Calculated properties

Crystal & Space group & System & measured & Method & Result \\
\hline
Ti4WCo3 & No. 123 & - & - & HSE12 & calculated E_g 0.0 eV \\
Ti2NbMo3 & No. 6 & - & - & PET-OMat-S (machine-learned potential) & average volume per atom 16 Å³ per atom \\
IrGa & No. 194 & - & IrGa (Pm-3m): formation enthalpy -86.6 kJ/mol (give or take 0.019, by direct synthesis calorimetry) & DFT-LDA & enthalpy of formation -0.1 eV per atom \\
TiNbCAs & No. 187 & - & - & DFT (r2SCAN) & average volume per atom 14 Å³ per atom \\
Ba2ScAgO4 & No. 123 & - & - & TASK & hole effective mass m_h* harmonically averaged over directions 0.975 m_0 \\
KRbAl2S4 & No. 6 & - & - & DFT-LDA & average volume per atom 28 Å³ per atom \\
Ba2Y2LiAg3 & No. 107 & - & - & hybrid DFT (HSE06) & average volume per atom 30 Å³ per atom \\
Ge8S3SeTe4 & No. 166 & - & - & DFT (PBEsol) & average volume per atom 23 Å³ per atom \\
SrGa2 & No. 191 & - & - & PET-OMat-S (machine-learned potential) & enthalpy of formation -0.5 eV per atom \\
Mg2ZnCdPt2O8 & No. 44 & +0.5% uniaxial strain along [010] & - & DFT (r2SCAN) & longest Mg–X distance (X = first-shell neighbor) 2.137 Å; average transverse strain -0.180 % \\
Ta5Cu & No. 12 & - & - & DFT (PBEsol) & lowest optical phonon frequency at Γ (imaginary shown as negative) 98.49 cm^-1 \\
Mg2LaAgF8 & I4/mmm & - & - & hybrid DFT (HSE06) & calculated E_g^dir 5.120 eV \\
PdAuNiSn & No. 156 & - & - & SCAN+rVV10 & electronic DOS in a window of about ±0.2 eV centered on the Fermi energy 0.469 states/eV per atom; average Fermi velocity 4.975 10⁵ m/s \\
chalcopyrite CuGaS2 & No. 122 & -0.75% biaxial strain in the (001) plane & unstrained CuGaS2 (I-42d): volume 18.75 Å³/atom (diffraction) & hybrid DFT (HSE06) & average volume per atom 19 Å³ per atom \\
Fe3Mo3Ge2 & R32 & - & - & DFT (r2SCAN) & spin polarization near E_F 5.89 %; max. Γ phonon freq. (computed cell) 304.4 cm^-1; max. atomic spin moment m_s 2.578 Bohr magnetons \\
BaGa2O4 & P21 & on the lattice of SrGa2O4 & - & DD-r²SCANH & calculated E_g^dir 6.664 eV \\